First-principles data

compound; space group; observed; method; average volume per atom [Å³/atom]
Cu4NiIn3Te8; P-4; -; r2SCAN meta-GGA; 28.8
Mg11Fe4O15 (magnesium iron oxide); Immm, No. 71; -; r2SCAN meta-GGA; 9.5
ScMo2 intermetallic; Fd-3m, No. 227; -; r2SCAN meta-GGA; 18.1
pyrolusite (manganese(IV) oxide); -; volume = 9.26 Å³/atom (diffraction); r2SCAN+rVV10; 9.1